DFT results

Within LDA, In2PAs (space group P-4m2) (+1.5% uniaxial strain along [001]) (remark: doubtful: so small a gap may close between the k-points) is found to have a theoretical band gap of 0.04 eV.
Within LDA, W4S5Se3 (space group P3m1) is found to have an electron effective mass of 0.52 electron masses.
When PbFe0.5Nb0.5O3 (alloy, rhombohedral perovskite, R3) at ambient pressure is measured, the ordered moment is 0.8 μB (polycrystal, for Fe, 77 K, neutron diffraction). Within PBEsol, NbFePb2O6 (space group Fm-3m) (at 5 gigapascals) (remark: doubtful) is found to have a density of states within about 0.2 eV of the Fermi level of 0.298 states/eV per atom, a spin polarisation near the Fermi level of 7.67 % and a largest spin moment on one atom of 3.599 μB.
gallium(III) antimonide (space group I-4m2) was studied in LDA, where its volume equals 22.2 Å³ per atom.
BaSeS (space group Cc) was studied in PBE+D3(BJ), where its electron effective mass equals 0.28 electron masses.
HgZnF4 (space group Cmmm) was studied in SevenNet-0 (machine-learned potential), where its lowest optical phonon at the zone centre (negative if imaginary) equals 27.76 cm⁻¹.
When BaMnO3 (P63/mmc) is measured, the volume is 13.03 Å³/atom (diffraction). barium manganese trioxide (space group P63mc) was studied in MACE-MPA-0 (machine-learned potential) (remark: not the ground state), where its volume equals 14.6 Å³ per atom.
Within WC, VTaN2 (space group P-6) (remark: doubtful) is found to have a density of states within about 0.4 eV of the Fermi level of 0.326 states/eV per atom.
Within r2SCAN, Ga3NP2 (space group P3m1) is found to have a lowest optical phonon at the zone centre (negative if imaginary) of 77.54 cm⁻¹.
GeSi2 (space group C2/m) ([100] axis strained uniaxially by +1.5%) was studied in HSE06@PBE, where its theoretical smallest direct gap equals 0.888 eV.
Within rVV10, ordered PbGeSe1.5Te1.5 (space group Cm) is found to have a formation energy of -0.15 eV per atom.
Within PET-OMat-S (machine-learned potential), VTiTa2C4 (space group Pmmm) ((010)-plane biaxial strain: -1.6%) is found to have a volume of 10.3 Å³ per atom.